Simulation summary

[PBE] Hf2Zr2N3 (space group R3m), (11-20)-oriented surface, film thickness 6.4 Å: surface energy per unit area = 2.3 J m-2
[PBE] InGa2AsSb2 (space group I-4m2), cadmium substituting for indium (Cd_In), 1 in every 5 substituted (remark: doubtful): net μ_spin per cell = 0.158 μ_B, maximum atom-resolved spin moment = 0.020 μ_B
[r2SCAN] zinc sulphide, (10-10)-oriented slab, roughly 13 Å in thickness, outermost S sites occupied by Se: ionization potential = 5.8 eV
[HSE06] InN (space group F-43m), (110) surface, 14.3 Å film: conduction band minimum below the vacuum level = 4.9 eV; vs measured: InN (P63mc): electron affinity 5.8 eV
[PBEsol] K3Ba (space group Fm-3m): cell volume per atom = 68 A^3/atom
[RPBE] rutile stannic oxide, (100)-oriented surface, film thickness 7.2 Å: surface energy per unit area = 0.8 J m-2
[PBEsol+D3(BJ)] SnSb2Se2Te2 (space group R3m), sheet, 1 layer (remark: doubtful: it includes the strain energy of another functional's geometry): ΔEf = -0.1 eV/atom
[PET-OMAD-S (machine-learned potential)] ordered Sn0.25Si0.75 (space group P2_1/m), bismuth substituting for tin (Bi_Sn), 1 in every 8 substituted: substitutional energy = 0.7 eV
[PBEsol] Cd5HgS5Se (space group P3m1), neutral vacant cadmium site (Va_Cd) (site 1 of 5), supercell of 36 atoms: average outward relaxation of the first-neighbor shell around the defect = -0.109 Å, largest displacement of a host atom = 0.182 Å
[PBE] Cs2ZnCdCl3Br3 (space group P3m1): me* = 0.39 mₑ
[PBEsol] Na3OCl (space group Pm-3m): length of lattice vector a = 4.482 Å, density ρ = 2.221 g/cm3, mean NN distance = 2.427 Å, average distance between Cl and its 12 nearest neighbours = 3.169 Å; vs measured: a = 4.496 Å (diffraction)
[PBEsol] orthorhombic NaO4Cl (space group Cmcm), (001)-oriented surface, film thickness 10.7 Å: ionization potential = 7.6 eV